First-principles data

The (10-1) surface of Sc2O3 (C2/m) was studied in r2SCAN+rVV10, where its surface energy equals 1.36 J/m2.

Within HSE06 with spin-orbit coupling where it matters, at 300 K, tetragonal ZnBeS2 (I-42d) is found to have a density-of-states mass of the holes in HSE06 of 1.16 mₑ.

AsTe3 (P321) was studied in r2SCAN+rVV10, where its formation energy equals 0.13 eV/atom.

orthorhombic NiPtSi2 (Pmc2_1) was studied in r2SCAN meta-GGA, where its density equals 9.54 g/cm³, its energy above competing phases equals 8 meV/atom and its states at Fermi level equals 0.22 per eV per atom.

Within r2SCAN meta-GGA, orthorhombic SrCu4Al (Cmmm) is found to have a shear modulus of 36 GPa and a Young's modulus of 95 GPa.

triclinic Ag32IrO16N15S8 (P1) was studied in r2SCANh, where its density equals 6.58 g/cm³.

Within r2SCAN meta-GGA, the point defect v_Zn⁰ in tetragonal BeZnSi2As4 (I-4) (Zn-rich) is found to have a formation energy of 2.81 eV.

Within r2SCAN+rVV10, monoclinic Sb4TeSe5 (P2/m) (elements: metals) is found to have an energy of the cheapest swap of two unlike atoms of 1.32 eV.

The (21-30) surface of hexagonal AcSi2 (P6/mmm) was studied in r2SCAN+rVV10, where its surface energy equals 0.86 J/m2.

Within r2SCANh, triclinic Ag24PdS7Br8 (P-1) is found to have a magnetic moment of 0.00 μB/atom.

Within HSE06 hybrid DFT, Al2GeSiTe2 (P-3m1) is found to have a calculated band gap of 1.48 eV.

Within r2SCAN meta-GGA, the (123) surface of orthorhombic Sc3Ni2Ga9 (Immm) (no spin) is found to have a surface energy of 1.17 J/m2.

tetragonal CsGaSb4Si2Se12 (I-42d) was studied in r2SCAN+rVV10, where its formation energy equals -0.48 eV/atom.

Experimentally, LiAlO2 (P41212) has a formation enthalpy of -1188 kJ/mol (298.15 K, isoperibol solution calorimetry). Within r2SCAN+U, tetragonal LiAlO2 (I-42d) is found to have a formation energy of -3.01 eV/atom.

Within r2SCAN meta-GGA, orthorhombic KMg4P3 (Cmcm) is found to have a density of 2.11 g/cm³, an energy above competing phases of -11 meV/atom and a cohesive energy of 3.06 eV/atom.

Within r2SCAN meta-GGA, the (110) surface of orthorhombic TbRu2P (Pnma) is found to have a surface energy of 1.55 J/m2.

Within r2SCAN meta-GGA, the (101) surface of monoclinic Mg4ZnO5 (C2/m) is found to have a surface energy of 1.04 J/m2.

Within r2SCAN meta-GGA, triclinic SrY4Si3O13 (P1) is found to have a calculated band gap of 4.97 eV.

monoclinic WPt3 (C2/m) was studied in r2SCAN meta-GGA, where its magnetic moment equals 0.00 μB/atom.

tetragonal LiAgAlBS4 (I-4) was studied in r2SCAN meta-GGA, where its formation energy equals -0.90 eV/atom.

Within HSE06 hybrid DFT, RbKSi4O9 (R3) is found to have a calculated least direct gap of 5.70 eV.

orthorhombic Na6Sr4TaSbO12 (F222) was studied in HSE06 hybrid DFT, where its calculated least direct gap equals 4.84 eV and its calculated band gap with spin-orbit coupling equals 4.77 eV.

orthorhombic CsNiO2F (Cmcm) was studied in r2SCAN+U (remark: the magnetic order is undecided), where its magnetic moment equals 0.40 μB/atom.

Within r2SCAN+U+rVV10, the (1-23) surface of rhombohedral LiCrF6 (R-3) is found to have a surface energy of 0.29 J/m2.

rhombohedral SrMo2O7 (R-3m) was studied in r2SCAN meta-GGA, where its density equals 2.37 g/cm³, its energy above competing phases equals 71 meV/atom and its cohesive energy equals 5.71 eV/atom.

The point defect O_i in orthorhombic Ba2ZnO3 (Imm2) was studied in r2SCAN meta-GGA (remark: may include the filling of a band), where its binding energy of one added O atom equals 0.99 eV.

Within r2SCAN+rVV10, orthorhombic Na3TaO4 (Pnma) is found to have a formation energy of -2.43 eV/atom.

Within r2SCAN meta-GGA, orthorhombic FeCo3B2 (Fmm2) is found to have a shear modulus of 131 GPa and a Young's modulus of 339 GPa.

rhombohedral WOS (R3m) was studied in r2SCAN+D4, where its barrier to sliding equals 1.50 meV/Å² and its barrier to sliding, at the harder gap if there are two equals 1.50 meV/Å².

hexagonal BaPdZn (P6_3/mmc) was studied in DFT (PBEsol), where its shear modulus equals 17 GPa and its Young's modulus equals 46 GPa.

Within r2SCAN meta-GGA, KSnP (P63mc) is found to have a bulk modulus of 32 GPa.

orthorhombic Cs3TaO4 (Pnma) was studied in r2SCAN meta-GGA, where its formation energy equals -2.43 eV/atom.